crystal, symmetry, system, lab value, method, remark, result
Cs2CaF4, "I4/mmm, #139", -, -, r2SCAN, -, isochoric specific heat at 298 K 0.425 J/(g K)
K3VBr6, "R-3c, #167", 300 K, -, r²SCAN+U+rVV10, -, frequency below which heat is carried in 100 nm grains (50%) 25 cm-1; frequency below which heat is carried in 100 nm grains (90%) 89 cm-1
LaHfSbO6, "P312, #149", -, -, r2SCAN, -, static dielectric constant 16.7
Zn2NI, Pnma, -, -, r2SCAN, -, vibrational free energy (50 K) 43 meV/atom; vibrational free energy (100 K) 37 meV/atom; vibrational free energy (200 K) 14 meV/atom; vibrational free energy (298 K) -18 meV/atom; vibrational free energy (600 K) -157 meV/atom; vibrational free energy (1000 K) -398 meV/atom
K2CuTaSe4, "Fddd, #70", -, -, r²SCAN+rVV10, -, energy above hull 0.0 meV/atom; cohesive energy 4.23 eV/atom; density 4.66 g/cm³; formation energy with spin-orbit coupling -1.086 eV/atom
Y3In3HfSe8, "R-3m, #166", -, -, r²SCAN+rVV10 and r²SCAN, -, strongest infrared line 159 cm-1; strongest infrared line's intensity 1522 km/mol; total infrared intensity 4974 km/mol; highest polar longitudinal frequency 230 cm-1
NaLuP2S6, P-1, -, -, r2SCAN, -, vibrational free energy (50 K) 46 meV/atom; vibrational free energy (100 K) 42 meV/atom; vibrational free energy (200 K) 26 meV/atom; vibrational free energy (298 K) 1 meV/atom; vibrational free energy (600 K) -117 meV/atom; vibrational free energy (1000 K) -332 meV/atom
Hf3SnO8, "P2, #3", -, "Hf3SnO8 (alloy, Pbcn): static permittivity = 13 (dielectric measurement)", r2SCAN, -, static dielectric constant 18.6
Co(SO4)F, "P-1, #2", 600 K, -, r²SCAN+U, -, cubic forces at classical thermal displacements percent of harmonic 20; four phonon percent of heat carrying phonons scattering 38; tunnelling percent of conductivity 33
clinoenstatite (magnesium metasilicate), -, -, -, r2SCAN, -, percent change of axes for 1 percent of volume (a) 0.20; percent change of axes for 1 percent of volume (b) 0.41; percent change of axes for 1 percent of volume (c) 0.34
Ca2CdSb2, Pnma, -, -, r²SCAN+rVV10, -, mean on site force constant (Ca) 60 N/m; mean on site force constant (Cd) 74 N/m; mean on site force constant (Sb) 92 N/m
In2Te3, Imm2, -, In2Te3 (F-43m): volume = 35.18 Å³/atom (diffraction), r²SCAN+rVV10, -, volume 36.0 Å³ per atom
FeAlF5, "Immm, #71", -, -, r²SCAN+U, -, energy above hull 16 meV/atom; density 3.57 g/cm³
FeAl3Si2, "Pbcn, #60", 600 K, -, r2SCAN, -, frequency below which heat is carried (50%) 83 cm-1; frequency below which heat is carried (90%) 231 cm-1
La3WO6(BO3), "P6_3, #173", mobile holes (h⁺), -, HSE06 + SOC, "The holes are so heavy that they may hop rather than move in bands, which the calculation assumes", Seebeck coefficient at 300 K (doping 1e+18 per cm³) 794 μV/K; Seebeck coefficient at 300 K (doping 1e+19 per cm³) 596 μV/K; Seebeck coefficient at 300 K (doping 1e+20 per cm³) 398 μV/K; Seebeck coefficient at 300 K (doping 1e+21 per cm³) 202 μV/K
Cu2AlBSe4, "I-4, #82", -, -, r2SCAN, -, highest phonon frequency 561 cm-1; highest longitudinal phonon frequency at gamma 550 cm-1; mean phonon frequency 222 cm-1; Debye temperature of the mean phonon frequency 427 K; widest phonon gap 141 cm-1; zero point energy 41.4 meV/atom
PbSnTe2, P4/mmm, holes, -, HSE06 + SOC, -, Seebeck coefficient at 900 K (doping 1e+18 per cm³) 27 μV/K; Seebeck coefficient at 900 K (doping 1e+19 per cm³) 60 μV/K; Seebeck coefficient at 900 K (doping 1e+20 per cm³) 168 μV/K; Seebeck coefficient at 900 K (doping 1e+21 per cm³) 101 μV/K
MgMo2O4, "Fd-3m, #227", 600 K, -, r²SCAN+U, -, median free path (heat carriers) 63 nm; median speed (heat carriers) 3.1 km/s; median lifetime (heat carriers) 17 ps
CsTbZnSe3, Cmcm, at 600 K, -, r²SCAN+rVV10, -, lattice thermal conductivity (a) 1.2 W/(m K); lattice thermal conductivity (b) 0.35 W/(m K); lattice thermal conductivity (c) 0.70 W/(m K)
SrCaMgSbAs, "Cmc2_1, #36", -, -, r²SCAN+rVV10 and r²SCAN, -, mean longitudinal polar phonon 24 meV
chalcopyrite Ga0.5Al0.5As, -, -, -, r2SCAN, signs depend on the cell's orientation, electrons' part of the Pockels coefficient (r63) -2.32 pm/V; electrons' part of the Pockels coefficient (r41) -2.32 pm/V
ThRhSb, "F-43m, #216", mobile holes (h⁺), -, HSE06 + SOC, -, "highest power factor over relaxation time (with a coefficient of at least 100 microvolt per K, 300 K) 14 ×10¹⁰ W/(m K² s)"
Ba2Te3, "P-1, #2", 300 K, -, r²SCAN+rVV10, -, frequency below which heat is carried in 100 nm grains (50%) 34 cm-1; frequency below which heat is carried in 100 nm grains (90%) 83 cm-1
orthorhombic germanium selenide, -, 600 K, -, r²SCAN+rVV10, -, frequency below which heat is carried (50%) 49 cm-1; frequency below which heat is carried (90%) 100 cm-1